First-principles data

* CdZnGe₂As₄ [I4̄, No. 82]: r2SCAN+rVV10 density 5.48 g/cm³, energy above competing phases 10 meV/atom, cohesive energy 3.09 eV/atom
* BaZn(BO3)F [P-6]: G0W0 from r2SCAN calculated band gap by G0W0 6.49 eV [measured: optical gap 5.56 eV (UV cut-off)]
* Ti₄CN₃ (100) surface [Pm3̄m, No. 221]: BEEF-vdW, on RPBE's structures adsorption energy of O by BEEF-vdW -0.52 eV
* La₁₀MgTi₇O₃₀ [P3, No. 143]: r2SCAN calculated band gap 2.77 eV